{"compound": "MoSi2-type Au2Al", "space_group": "I4/mmm", "system": "+0.5% biaxial strain in the (001) plane", "method": "HSE06", "average DOS within approximately ±0.2 eV of the Fermi level [states/eV per atom]": 0.212, "mean carrier speed at the Fermi energy [10⁵ m/s]": 12.96, "energy relative to the unstrained structure [meV atom⁻¹]": 0.486, "mean biaxial stress (tension positive) [GPa]": 0.852}
{"compound": "Ta4Zr3TiSi4", "space_group": "C2/m", "method": "PBEsol", "average DOS within approximately ±0.4 eV of the Fermi level [states/eV per atom]": 0.604, "arithmetic mean of the Voigt and Reuss shear moduli [GPa]": 64.65, "Hill-averaged Young's modulus [GPa]": 172.0, "maximum phonon frequency at Γ (simulation cell) [cm-1]": 402.7, "energy relative to the composition-weighted average of TaTiSi and TaZrSi in their I4/mmm forms [meV atom⁻¹]": 5.819, "Poisson's ratio νH in the Hill approximation": 0.330}
{"compound": "calcium titanate-type magnesium aluminate", "method": "PBEsol", "volume per atom [Å³/atom]": 8.6, "measured": "MgAl2O4 (Fd-3m): volume = 9.45 Å³/atom (diffraction)"}
{"compound": "InSeS", "space_group": "P21/c, #14", "method": "HISS", "calculated direct band gap [eV]": 2.792}